Simulation summary

Calculations on Zr(CO₃)(OH)₂ (space group P2₁, No. 4) with HSE yield a theoretical band-gap energy of 5.65 eV.

With r2SCAN+U, we obtain for PrGaO3 (space group R-3c) (remark: 4f levels left out) a theoretical band-gap energy of 4.58 eV.

With HSE, we obtain for BaB₅C₂N₂H₃ (space group Cmc2₁, No. 36) a theoretical band-gap energy of 2.27 eV.

Calculations on BaP₃SnY (space group Cmcm, No. 63) with HSE yield a theoretical band-gap energy of 0.66 eV.

Calculations on SnSr₃Te₄ (space group Cmmm, No. 65) with HSE yield a theoretical band-gap energy of 2.36 eV.

Calculations on Mg₂N₄SbSc (space group C2/c, No. 15) with HSE yield a theoretical band-gap energy of 3.37 eV.

With HSEsol, we obtain for Ag₁₅AlCd₈Ge₇Se₃₂Zn (space group P1, No. 1) a theoretical band-gap energy of 0.70 eV.

With HSE, we obtain for PbSe (space group Cmcm, No. 63) a theoretical band-gap energy of 1.25 eV. Experimentally, PbSe (Fm-3m) has a band gap of 0.27 eV (approximate).

With r²SCAN, we obtain for MnAg3Au2 (space group C2/m) a theoretical band-gap energy of 0.00 eV.

With HSE, we obtain for AgFeS₂ (space group Pna2₁, No. 33) a theoretical band-gap energy of 1.84 eV. In the lab, AgFeS2 (I-42d) shows a band gap of 0.88 eV (nanostructure, optical measurements on nanowire ensembles).

Calculations on Ra(NO3)2 (space group P21/m) with HSE yield a theoretical band-gap energy of 5.21 eV.

With HSE, we obtain for Ge₂Ni₂TiZr (space group P-4m2, No. 115) a theoretical band-gap energy of 0.81 eV.

Calculations on Ag₄O₅Te (space group C2/c, No. 15) with HSE yield a theoretical band-gap energy of 0.94 eV.

Calculations on AtFr (space group Pm-3m, No. 221) with r2SCAN+rVV10 yield a theoretical band-gap energy of 3.22 eV.

Calculations on CuHf₂N₅Sc₂ (space group R-3m, No. 166) with r²SCAN yield a theoretical band-gap energy of 0.89 eV.

With HSE, we obtain for Ag2BiIF4 (space group P4/mmm) a theoretical band-gap energy of 1.42 eV.